DFT results

formula  space group  case  measured  theory  remark  result
silver aluminium diselenide  No. 84  -  AgAlSe2 (I-42d): band gap = 2.5 eV  LDA  -  calculated smallest direct gap 2.840 eV
ScAg<sub>5</sub>  No. 189  -  -  HSE06  -  calculated band gap 0.0 eV
cadmium diarsenide  No. 98  -1.6% uniaxial strain along [110]  -  PET-OMat-S (machine-learned potential)  -  mean lattice thermal conductivity at 300 K 2.001 W/(m K); lattice thermal conductivity across the c axis at 300 K 1.489 W/(m K); lattice thermal conductivity along the c axis at 300 K 3.024 W/(m K); mean lattice thermal conductivity at 300 K with a single isotope of each element 2.010 W/(m K)
RuSn<sub>2</sub>  No. 140  +0.8% biaxial strain in the (100) plane  -  PBEsol  -  density of states within about 0.2 eV of the Fermi level 0.646 states/eV per atom; energy relative to the unstrained cell 1.851 meV/atom; mean in-plane stress, positive in tension 1.913 GPa
NbPtGa  No. 216  -  -  MS-PBEl  -  volume 18 Å³/atom
Al<sub>2</sub>Tl<sub>2</sub>SSe<sub>3</sub>  No. 156  -2% biaxial strain in the (0001) plane  -  WC  -  calculated band gap 0.0 eV
B<sub>3</sub>PAsSb  No. 156  -  -  evGW@r2SCAN  -  calculated band gap 1.2 eV
YAuCu  I4mm  -  -  HSE06  -  bulk modulus 90 GPa
FeCo<sub>2</sub>InGa<sub>3</sub>  No. 12  -  -  r2SCAN  doubtful  calculated band gap 0.0 eV
RaPbSe2  R-3m  -  -  r2SCAN  -  formation energy -1.4 eV/atom
Mo<sub>2</sub>NiRh  No. 65  -  -  HSE06  -  formation energy 0.0 eV/atom
WMoSiGe<sub>3</sub>  No. 8  -  -  rev-vdW-DF2  -  density of states within about 0.2 eV of the Fermi level 0.190 states/eV per atom
SrNi<sub>2</sub>Si<sub>2</sub>  No. 139  -3.6% biaxial strain in the (001) plane, other dimensions held  -  r2SCAN  without LO-TO splitting  highest zone-center phonon frequency 386 cm-1
ordered In<sub>0.2</sub>Ga<sub>0.8</sub>As  No. 160  -  -  PET-MAD-S 1.6+D3(BJ) (machine-learned potential)  -  formation energy -0.4 eV/atom
Pt<sub>3</sub>Mg  No. 65  -  -  PBEsol  -  bulk modulus 215 GPa
As<sub>2</sub>TeSeCl<sub>2</sub>  No. 2  -  -  r2SCAN+D3(BJ)  -  hole mass (harmonic mean over directions) 0.777 m_e; shear modulus (Hill average) 7.38 GPa; Young's modulus (Hill average) 19.42 GPa; highest zone-centre vibration of the computed cell 257.7 cm⁻¹; Poisson's ratio (Hill average) 0.316
LaBiO<sub>2</sub>I<sub>2</sub>  No. 99  -  -  SevenNet-l3i5+D3(BJ) (machine-learned potential)  -  bulk modulus 29 GPa
beta-carborundum  -  +1% biaxial strain in the (110) plane  -  PET-MAD-S 1.6 (machine-learned potential)  -  energy relative to the unstrained cell 3.499 meV/atom; mean in-plane stress, positive in tension 5.192 GPa
Be2SeTe  I-42d  +2.25% biaxial strain in the (100) plane  -  PBEsol  -  static dielectric constant 8
TaWAl<sub>2</sub>  No. 6  -  -  LDA  -  formation energy -0.1 eV/atom
Co3NiGa4Ge4  I-42m  -  -  r2SCAN  not the ground state  density 7.794 g/cm³; mean distance to the nearest neighbour 2.457 Å; lattice constant a 5.602 Å; lattice constant c 10.93 Å; mean distance from Co to its 12 nearest neighbours 2.583 Å; mean distance from Ni to its 12 nearest neighbours 2.599 Å
ZnN<sub>6</sub>  No. 14  +1.5% uniaxial strain along [010], other dimensions held  -  DD-r2SCANH  -  calculated smallest direct gap 7.058 eV
YZnGa  No. 186  -  -  PET-OMAD-S (machine-learned potential)  -  shear modulus (Hill average) 55.19 GPa; Young's modulus (Hill average) 133.3 GPa; elastic constant C11 154.5 GPa; elastic constant C12 50.87 GPa; elastic constant C13 40.86 GPa; elastic constant C33 117.9 GPa
ScZn<sub>2</sub>Al<sub>3</sub>  No. 191  -  -  HSE03  -  density of states within about 0.2 eV of the Fermi level 0.343 states/eV per atom
lithium platinate  No. 12  at 15 GPa  -  SevenNet-l3i5 (machine-learned potential)  -  volume 9 Å³/atom
V<sub>3</sub>WRu<sub>2</sub>  No. 123  -  -  LDA  -  calculated band gap 0.0 eV
MgB2C2  Pnnm  -  -  SCAN0  -  calculated smallest direct gap 3.524 eV
HfTaNbC<sub>3</sub>  No. 107  -  -  MS-PBEl  -  volume 12 Å³/atom
MgHfAu<sub>2</sub>  No. 225  -  -  r2SCAN  -  volume 18 Å³/atom
HfTeS<sub>4</sub>  No. 12  -  -  rVV10  -  volume 24 Å³/atom
Ba<sub>2</sub>YAuO<sub>6</sub>  No. 225  -  -  LDA  -  formation energy -2.5 eV/atom
BaSrZnAl  No. 160  -  -  PET-OMat-S (machine-learned potential)  -  lowest optical phonon at the zone centre (negative if imaginary) 49.67 cm⁻¹